DFT results

1. Pb3Si7 (R3m, no. 160): DFT-PBEsol mean atomic volume 25.3 Å3/atom
2. Ta2ScLaO8 (Cm, no. 8): DFT-PBE cell length a 15.25 angstrom, lattice parameter b 3.923 angstrom, unit-cell parameter c 5.594 angstrom, calculated density 6.707 g/cc, average distance from each atom to its closest neighbor 1.991 angstrom, lattice angle β of the conventional cell 94.64 deg
3. ZrTa3Si4 (Pm): RPBE mean atomic volume 16.1 Å3/atom
4. ZrSrO2S (P4/mmm, no. 123): r²SCANh calculated band-gap energy 3.18 eV
5. InGa3Se3S (P3m1): PBE0@PBE calculated E_g (direct) 2.064 eV
6. ZrAg2 (I4/mmm): DFT-PBEsol mean atomic volume 18.3 Å3/atom
7. Ni3Ga2Sn2 (Cm), +1% uniaxial strain along [100]: PW91 near-Fermi-level density of states (DOS, window half-width ≈ 0.2 eV) 0.479 states/eV per atom
8. L10 CuNi: WC average Fermi velocity 2.875 10⁵ m/s
9. zinc telluride (P6_422, no. 181), biaxially strained by +2.25% in the (0001) plane: HSE06@PBE calculated band-gap energy 0.84 eV [experimental value: unstrained ZnTe (zincblende, F-43m): band gap 2.3 eV]
10. Nb4Pd3P8 (P-4m2), at 3 GPa: DFT-PBE near-Fermi-level density of states (DOS, window half-width ≈ 0.4 eV) 0.411 states/eV per atom
11. lithium tellurite (Cc, no. 9), (100) plane strained biaxially by +1%, remaining dimensions unchanged: DFT-PBE electron effective mass m* 0.93 mₑ
12. In2ScYN4 (R-3m, no. 166), R-3m configuration, 33% heteroatomic pairs: PET-MAD-S 1.6 (machine-learned potential) bulk modulus K 176 GPa
13. Hf2ZrTiO8 (C222): DFT-PBEsol ΔH_f -3.40 eV atom⁻¹
14. NbTiC2 (P4/mmm): DFT-PBE calculated density 6.369 g/cc, average distance from each atom to its closest neighbor 2.204 angstrom, cell length a 3.122 angstrom, unit-cell parameter c 4.407 angstrom, mean bond length between the Nb site and its 6 nearest neighbours 2.206 angstrom
15. h-BTO, shear strain of +6.75% between the [0001] and [1-100] directions: DFT-PBE average distance from each atom to its closest neighbor 2.109 angstrom, shortest center-to-vertex distance in the Ba coordination polyhedron 2.706 angstrom, distance from barium to the furthest atom in its first coordination sphere 3.079 angstrom
16. MnYBaO4 (Pnma, no. 62): PBE+U calculated band gap on the k-point mesh, which may exceed the true gap (0 if below 0.1 eV) 1.76 eV
17. silicon carbide (P6_3/mmc, no. 194): DFT-PBEsol near-Fermi-level density of states (DOS, window half-width ≈ 0.2 eV) 0.114 states/eV per atom, structural energy difference relative to the P63mc form 708.3 meV per atom
18. Ni3PdGeSi (Pmma, no. 51), at 6 GPa: WC near-Fermi-level density of states (DOS, window half-width ≈ 0.4 eV) 0.557 states/eV per atom
19. Hf3Nb4 (Fmm2), -1.5% uniaxial strain along [010], other dimensions held: DFT-PBE average distance from each atom to its closest neighbor 2.838 angstrom, shortest center-to-vertex distance in the Nb coordination polyhedron 2.750 angstrom, distance from niobium to the furthest atom in its first coordination sphere 3.444 angstrom
20. NiCo6Fe (Pm, no. 6): DFT-PBEsol (remark: doubtful) near-Fermi-level density of states (DOS, window half-width ≈ 0.2 eV) 1.054 states/eV per atom
21. V2Ti2Si3Ge (Pmm2, no. 25): PET-MAD-S 1.6 (machine-learned potential) polycrystalline shear modulus in the Voigt-Reuss-Hill approximation 67.43 GPa, modulus of elasticity (Hill average) 172.4 GPa
22. PdZnO2 (Pmna, no. 53): DFT-PBEsol calculated band-gap energy 0.87 eV
23. ordered Na0.5Li0.5S (P3m1, no. 156): PET-OMat-S (machine-learned potential) mean atomic volume 19.7 Å3/atom
24. Ni2FeCrP2 (P-62m, no. 189), biaxially strained by -3% in the (0001) plane: DFT-PBE near-Fermi-level density of states (DOS, window half-width ≈ 0.4 eV) 0.755 states/eV per atom, spin polarization ratio near the Fermi energy -29.17 %, max. atomic spin moment m_s 1.674 Bohr magnetons, elastic strain energy 14.44 meV per atom, average in-plane stress (σ_xx + σ_yy)/2 (tensile > 0) -7.747 GPa
25. Ge3SSeTe (Cm, no. 8): revPBE (remark: doubtful) hole effective mass (harmonic mean over directions) 0.266 mₑ
26. tantalum disilicide (I4/mmm, no. 139): PET-OMAD-S (machine-learned potential) C44 143.5 GPa, VRH Poisson's ratio 0.247, longitudinal wave velocity of the polycrystalline aggregate 5.866 km s⁻¹, transverse acoustic velocity v_T in polycrystalline form 3.400 km s⁻¹, Debye temperature from elastic constants 461.6 K [experimental value: TaSi2 (P6222): Poisson's ratio 0.1892 (single crystal, resonant ultrasound spectroscopy), Debye temperature 465 K (calorimetric, low-temperature specific heat)]
27. InGa3As4 (P-43m): PET-OMAD-S (machine-learned potential) mean atomic volume 24.1 Å3/atom
28. molybdenum sulfide selenide (P-3m1, no. 164), uniaxial [11-20] strain of -1.5%, laterally clamped: GFN1-xTB (tight binding) (remark: doubtful: it relaxed to a cell whose proportions differ from the given one's by over 8%) calculated E_g (direct) 0.674 eV
29. indium(III) phosphate (Pnma, no. 62), uniaxial [010] strain of +2.4%, laterally clamped: DFT (LDA) calculated band-gap energy 2.76 eV [experimental value: unstrained InPO4 (orthorhombic, Cmcm): band gap 4.5 eV]
30. ordered Ta0.5Nb0.5N (P-6m2, no. 187): r²SCAN+D3(BJ)-ATM ΔH_f -1.33 eV atom⁻¹
31. ordered AlP0.25As0.75 (Pmm2, no. 25): CHGNet 0.3.0 (machine-learned potential) mean atomic volume 22.7 Å3/atom
32. CrTmC2 (Pnma, no. 62): DFT-PBE ΔH_f -0.20 eV atom⁻¹